Computed values

Rb6NiGe2O8 (space group No. 2) was studied in PBE+U, where its volume equals 21.0 Å³/atom. Within MACE-MPA-0 (machine-learned potential), SnGe (space group No. 160) is found to have a volume of 29.4 Å³/atom. Within PBEsol, β′-AgZn (space group No. 221) (uniaxial strain ∥ [111]: +1%) is found to have a volume of 15.2 Å³/atom. Experiment gives unstrained AgZn (Pm-3m) a volume of 15.72 Å³/atom (diffraction). Within PBEsol, ZrNi (space group No. 166) (under 7.5 GPa pressure) is found to have a volume of 16.2 Å³/atom. When ZrNi (Cmcm) at ambient pressure is measured, the volume is 16.65 Å³/atom (diffraction). rh-diindium trioxide was studied in PBE, where its volume equals 13.2 Å³/atom. As measured, In2O3 (R-3c) has a volume of 12.61 Å³/atom (diffraction). CdIn4As4S (space group No. 160) was studied in PBEsol, where its volume equals 27.6 Å³/atom. rock-salt TlCl (space group Fm-3m) was studied in r²SCAN, where its volume equals 33.2 Å³/atom. In experiments on TlCl (Pm-3m), the volume is 29.68 Å³/atom (diffraction). TaW4 (space group No. 12) (+2.4% equibiaxial strain in (001)) was studied in EAM (force field), where its volume equals 16.7 Å³/atom.